Simulation summary

r²SCAN+U predicts that Zn6Ni23FeO30 [Cm] has a calculated bandgap of 1.81 eV.
r²SCAN+rVV10 predicts that Cs₃Bi₂Ta₃O₁₂ [C2/m] has a calculated bandgap of 3.35 eV.
Experimentally, CaSnN2 (R-3m) has a band gap of 2.3 eV (UV-vis diffuse reflectance). HSE06 gives CaSnN₂ [I4̄2d] a calculated bandgap of 2.31 eV.
GW (G0W0@r²SCAN) gives LiIn₄Al₃As₆Te₂ [P4̄m2] (start: r²SCAN) a calculated bandgap of 1.70 eV.
HSE06 predicts that SnSiSeS [P2₁/m] has a calculated bandgap of 0.89 eV.
As measured, B2S3 (phase not stated) has a band gap of 3.7 eV. vdW-DF3-opt2 gives B2S3 [Cm] a calculated bandgap of 2.21 eV.
r2SCAN predicts that Sc₂C [P3̄m1] has a calculated bandgap of 0.00 eV.
r²SCAN+U gives Cs₂LiCeF₆ [Fm3̄m] a calculated bandgap of 2.37 eV.
HSE06 predicts that Sr6Mn2TiGe3O18 [P4mm] has a calculated bandgap of 1.83 eV.
r2SCAN predicts that Li₅IrSn₂ [P4̄m2] has a calculated bandgap of 0.00 eV.
HSE06 gives Ag₄Zn₇Al₄GeTe₁₆ [P4̄] a calculated bandgap of 0.97 eV.
HSE06 gives melilite-type Y₂Be₂SiO₇ a calculated bandgap of 7.00 eV.